Calculated properties

Crystal, Symmetry, Case, Functional, Result, observed
Sn₃Pb₃S₂Te₄, #6, +0.5% uniaxial deformation along [100], HSE06, calculated lowest direct band-gap energy E_dir 0.349 eV, -
TlPbI₂Br, #47, -, LDA, calculated lowest direct band-gap energy E_dir 1.290 eV, -
Ag2TiCl6, R-3, -, HSE06+D3(BJ), calculated lowest direct band-gap energy E_dir 2.920 eV, -
SrCaGe4O10, P1, -, WC, calculated lowest direct band-gap energy E_dir 2.471 eV, -
MgAgInTe₃, #8, constrained to the MgAgGaTe₃ lattice, PBEsol+D3, calculated lowest direct band-gap energy E_dir 0.479 eV, -
ordered Mg₀.₈Cd₀.₂Te, #156, -, HSEsol, calculated lowest direct band-gap energy E_dir 2.320 eV, -
AuBiTe, #15, constrained to the AuSbTe lattice, HSE06, calculated lowest direct band-gap energy E_dir 0.812 eV, -
InSb5Te9, P3m1, -, HSE06+D3(BJ), calculated lowest direct band-gap energy E_dir 0.497 eV, -
ordered Ga₀.₈Al₀.₂As₀.₆Sb₀.₄, #44, (100) in-plane biaxial strain of -0.75%, HSE06, calculated lowest direct band-gap energy E_dir 1.022 eV; strain energy per atom 1.282 meV/atom; average of the two in-plane principal stresses (tension taken as positive) -1.050 GPa, -
TiPt₂S₆, #148, at p = 1.5 GPa, optB88-vdW, calculated lowest direct band-gap energy E_dir 0.909 eV, -
CsB3S5, P1, +1.5% uniaxial strain along [100], DD-r2SCANH, calculated lowest direct band-gap energy E_dir 4.567 eV, -
HfTiFe₃Sb₂, #160, -, r2SCAN, calculated lowest direct band-gap energy E_dir 1.007 eV, -
Sr2Sb2O2Se3, C2/m, -, mBJ, calculated lowest direct band-gap energy E_dir 1.261 eV, "Sr2Sb2O2Se3 (P21/c): band gap = 1.72 eV (powder, diffuse reflectance)"
La3NbO7, Cmcm, +3.6% shear strain between [001] and [100], MN15, calculated lowest direct band-gap energy E_dir 6.387 eV, -
Sr₃CoN₃, #63, -, r2SCAN, calculated lowest direct band-gap energy E_dir 0.350 eV, -
Cs₆AgAuS₂, #187, -, DD-r2SCANH, calculated lowest direct band-gap energy E_dir 3.156 eV, -
Sc₂STe₂, #166, (0001) in-plane biaxial strain of +0.8%, r2SCAN+rVV10, calculated lowest direct band-gap energy E_dir 1.113 eV, -
KRhGeS₄, #74, -, LC-ωPBE, calculated lowest direct band-gap energy E_dir 5.565 eV; median photon energy of the optical transitions 9.397 eV, -
Li₂CaAg₂As₂, #166, -, TASK, calculated lowest direct band-gap energy E_dir 0.731 eV, -
C₂₂H₂₄S₂, #2, -, M08-SO, calculated lowest direct band-gap energy E_dir 5.839 eV, -
GeAsS₃, #12, constrained to the SiAsS₃ lattice, B3PW91, calculated lowest direct band-gap energy E_dir 2.742 eV; median photon energy of the optical transitions 5.329 eV, -
Zr₄N₂O₅, #108, -, DD-r2SCANH, calculated lowest direct band-gap energy E_dir 4.135 eV, -
Sr₃MoO₆, #12, -, evGW0@r2SCAN, calculated lowest direct band-gap energy E_dir 4.444 eV, -
3R-ScCuO₂, -, -, AM05, calculated lowest direct band-gap energy E_dir 2.317 eV, "optical gap = 3.88 eV (3-layer polytype, powder, UV-vis absorption spectra)"